DFT results

* AsMg$_3$P [#25]: SevenNet-l3i5 (machine-learned potential) bulk modulus 53 GPa
* B8NAs4Sb3 [P3m1]: GGA-PBEsol volumetric mass density 5.534 g/cc, average nearest-neighbour interatomic distance 2.033 Å, unit cell dimension a 3.428 Å, c 22.57 Å, average first-shell bond length around the B site 2.098 Å
* BiSbSeTe$_2$ [#11]: PET-OMAD-S+D3(BJ) (machine-learned potential) formation energy -0.24 eV/atom
* InAl2Sb2As [P3m1]: MS2 formation energy -0.25 eV/atom
* Cs$_2$P$_2$Si [#72]: GGA-PBEsol hole effective mass (harmonic mean over directions) 0.727 m0
* fcc Co: GGA-PBEsol net magnetic moment μ 1.63 μB/atom [experimental value: saturation moment per atom 1.7 μB (close-packed cubic)]
* Cl$_6$KNb [#119]: PBE0 computed VBM–CBM gap 3.89 eV
* PdCo2 [P-3m1]: GGA-PBE formation energy 0.08 eV/atom
* BiGe$_2$SbTe$_5$ [#1], P1 ordered phase, 44% dissimilar pairs: GGA-PBE (remark: doubtful: it includes the strain energy of another functional's geometry) formation energy -0.08 eV/atom
* AlGa$_6$InN$_8$ [#8]: HSE06@PBE computed lowest direct bandgap 2.744 eV
* Al$_2$LuO$_6$Y [#146]: MACE-MPA-0 (machine-learned potential) G$_H$ 93.15 GPa, VRH-averaged elastic modulus E 229.5 GPa, C$_{11}$ 347.6 GPa, C$_{12}$ 162.4 GPa, C$_{13}$ 59.49 GPa, C$_{33}$ 163.5 GPa
* P$_2$SrZn$_2$ [#164]: r²SCAN (remark: without LO-TO splitting) highest optical phonon frequency at Γ 303 cm-1 [experimental value: P2SrZn2 (P-3m1): highest zone-centre phonon 313 cm⁻¹ (film, Raman)]
* MoCrB4 [P6/mmm], +2.25% uniaxial strain along [1-100]: WC computed VBM–CBM gap 0.00 eV
* Ag$_4$Te$_3$ [#166]: r²SCAN (remark: doubtful: it includes the strain energy of another functional's geometry) formation energy -0.01 eV/atom
* ordered Sn$_{0.25}$Ge$_{0.5625}$Si$_{0.1875}$ [#8], biaxially strained by -3% in the (100) plane, cell otherwise fixed: GGA-PBE average nearest-neighbour interatomic distance 2.465 Å, minimum distance from Sn to its nearest neighbors 2.547 Å, longest Sn bond length in the first coordination shell 2.764 Å
* ordered CuS$_{0.5}$Se$_{0.5}$ [#156], -2% biaxial strain parallel to (100): GGA-PBEsol c 16.57 Å, volumetric mass density 5.690 g/cc, average nearest-neighbour interatomic distance 2.274 Å, minimum distance from Cu to its nearest neighbors 2.259 Å, longest Cu bond length in the first coordination shell 2.886 Å, strain perpendicular to the (100) plane 2.704 %